compound	space group	system	theory	remark	calculated Eg [eV]	lab value
inverse perovskite Sr3GeO	Pnma, no. 62	under an applied pressure of 2 GPa	LDA	doubtful: the gap is so narrow that the bands may be crossed or inverted	0.12	-
Ag2ZnSiS4	Pc	at 1.5 GPa	GLLB-SC	-	3.35	Ag2ZnSiS4 (Pc) at ambient pressure: optical gap 3.28 eV (at an unstated temperature, by diffuse reflectance spectroscopy)
trigonal Bi2PbO6	P-31m, no. 162	-	HSE12	-	1.49	optical gap 1.92 eV (PbSb2O6 type, diffuse reflectance)
monoclinic Rh2CrTe4	C2/m, no. 12	-3% biaxial strain parallel to (100)	vdW-DF2	-	0.00	-
Fe7Pb	I4/mmm	-	WC	-	0.00	-
rhombohedral Ti2S3	R-3, no. 148	ε_[11-20] = +3%, uniaxial	r2SCAN	-	0.00	-
HfZr3S6Se2	P3m1	-	r2SCAN+rVV10	-	0.46	-
trigonal KCsTeF6	P312, no. 149	+2.4% shear deformation between [0001] and [11-20]	PBEsol	-	4.16	-
monoclinic Lu5LaN6	C2/m, no. 12	-	r2SCAN	-	0.33	-
monoclinic ordered Ga0.125Al0.875P0.25As0.75	Pm, no. 6	+2% biaxial strain parallel to (100)	PBEsol	-	1.11	-
orthorhombic CuAg2F4	Cmce, no. 64	under biaxial strain of +1% in the (001) plane, other dimensions fixed	RS-DDH	-	3.55	-
kesterite-type ZnCu2GeS4	-	-	HSE12s	-	2.34	band gap 2.25 eV (single crystal, spectroscopic ellipsometry at room temperature)
Pb4Sn2Se5Te	P3m1	+2.4% shear strain between [1-100] and [11-20]	HISS	-	0.27	-
rhombohedral ordered RhSbSe0.25S0.75	R3, no. 146	under biaxial strain of +3% in the (0001) plane, other dimensions fixed	HSE06	-	1.29	-
orthorhombic CTe2	Pbcn, no. 60	-	HSE06+D3(BJ)	-	0.88	-
GePoTe	P21/m	-	LDA+SOC	-	0.00	-
rhombohedral Cu2TeI6	R-3, no. 148	-	HSE12s	-	2.16	-
C2N2Se	Cmce	-	DSH	-	7.11	-
monoclinic C38H22	P21/c, no. 14	-	rMS-RPBEl	-	1.49	-
trigonal ordered SnS1.2Te0.8	P3m1, no. 156	+1.6% biaxial strain parallel to (0001)	r2SCAN+D3(BJ)	-	0.00	-
orthorhombic SnSrO3	Imma, no. 74	ε_[010] = +2.4%, uniaxial	GLLB-SC	-	3.84	unstrained SnSrO3 (Pnma): band gap 4.1 eV
cubic BaS	Pm-3m, no. 221	-	LDA	-	1.36	BaS (rock salt, Fm-3m): band gap 3.78 eV (indirect)
tetragonal Mn3Cr2V	P4/mmm, no. 123	-	PBEsol	-	0.00	-
monoclinic C18H10O2	P21/c, no. 14	-	GW (G0W0 from r2SCAN)	-	4.51	-
orthorhombic CuAgNiCo	Pmm2, no. 25	ε_[001] = -1%, uniaxial	HSE06	-	0.00	-
monoclinic TiAsO4F	C2/m, no. 12	-	HSE06	-	4.78	-
monoclinic Nb2Zr2Ge3	C2/m, no. 12	under biaxial strain of +2.25% in the (001) plane, other dimensions fixed	r2SCAN	-	0.00	-
Si2H7N3O2	P-1	-	DD-PBE0	-	6.68	-
cubic AsF3	Fm-3m, no. 225	-	HSE06	-	3.88	-
LaAuCdAs2	P3m1	-	HSE06	doubtful	0.39	-
tetragonal Sc5CN4	I4/m, no. 87	-	r2SCAN-L	-	0.00	-
tetragonal Bi5AlBa2	I4mm, no. 107	-	r2SCAN	-	0.00	-